DFT results

| Compound | Space group | Case | Functional | Remark | Result | lab value |
|---|---|---|---|---|---|---|
| cobalt nickel silicide CoNi₃Si₈ | Cmmm, No. 65 | +3% biaxial strain in the (001) plane | PBE | - | longest Co bond length in the first coordination shell 2.358 angstrom; strain perpendicular to the (001) plane -2.163 % | - |
| PrPt4In | F-43m | +0.5% biaxial strain in the (001) plane | PBEsol | - | mass per unit volume 15.79 g cm⁻³; average nearest-neighbor distance 2.819 angstrom; min. Pr–1NN distance 3.130 angstrom; longest Pr bond length in the first coordination shell 3.283 angstrom; strain perpendicular to the (001) plane -0.564 % | - |
| cubic perovskite AlYO₃ | Pm3̄m, No. 221 | - | SevenNet-0 (machine-learned potential) | - | frequency of the lowest Γ-point optical mode (negative values denote imaginary frequencies) -92.48 cm-1 | - |
| ordered In₀.₈Al₀.₂Sb₀.₈As₀.₂ | Imm2, No. 44 | - | PET-OMat-S (machine-learned potential) | without LO-TO splitting | highest optical phonon frequency at Γ 298 cm-1 | - |
| lead mercury sulfide PbHgS₂ | R3̄m, No. 166 | at 6 GPa | LDA | without LO-TO splitting | highest optical phonon frequency at Γ 266 cm-1 | - |
| Mo₂NbGeSi₅ | Cm, No. 8 | - | PBEsol | - | average volume per atom 14 Å³ per atom | - |
| ordered GaSe₀.₂₅S₀.₇₅ | P3m1, No. 156 | +3.6% biaxial strain in the (0001) plane | PBE+D3(BJ) | - | a-axis lattice constant 3.781 angstrom; unit-cell parameter c 15.25 angstrom; mass per unit volume 3.994 g cm⁻³; average nearest-neighbor distance 2.421 angstrom; min. S–1NN distance 2.404 angstrom; longest S bond length in the first coordination shell 2.407 angstrom | - |
| InB₄As₅ | R3m, No. 160 | - | PBE | doubtful: it includes the strain energy of another functional's geometry | formation energy per atom 0.1 eV per atom | - |
| intermetallic Li₂Ga₅ | P4/mbm, No. 127 | - | PET-OMAD-S (machine-learned potential) | - | average volume per atom 16 Å³ per atom | - |
| MgZnO2 | R-3m | - | PBEsol | - | average volume per atom 10 Å³ per atom | - |
| intermetallic Co₉Ag₂Cu | Pm, No. 6 | +3% shear strain between [100] and [010] | PBEsol | - | N(E) within ~0.4 eV of EF 0.966 states/eV per atom; spin polarization ratio near the Fermi energy -61.01 %; highest spin moment of any atom 1.681 μB; strain energy Es 2.457 meV/atom; shear stress τ 2.228 GPa | - |
| C₂Si₃ | R3̄m, No. 166 | - | LDA | - | N(E) within ~0.2 eV of EF 0.223 states/eV per atom | - |
| ordered InSbS₀.₅Te₂.₅ | - | 2D slab | PBE | doubtful | ionization energy 5.4 eV | - |
| ordered Ba₀.₅Sr₀.₅TiO₃ | P4/mmm, No. 123 | -3% uniaxial strain along [001] | GLLB-SC | - | calculated lowest direct band-gap energy E_dir 4.010 eV | Ba0.5Sr0.5TiO3 (alloy, Pm-3m): smallest direct gap 3.96 eV (film, optical transmittance) |
| galena (PbS) | - | - | WC | without LO-TO splitting | highest optical phonon frequency at Γ 72 cm-1 | highest zone-centre phonon 65.04 cm⁻¹ (300 K, zone-centre TO phonon) |
| lanthanum scandium nitride LaScN₂ | P4/mmm, No. 123 | - | LDA | doubtful | N(E) within ~0.2 eV of EF 0.170 states/eV per atom | - |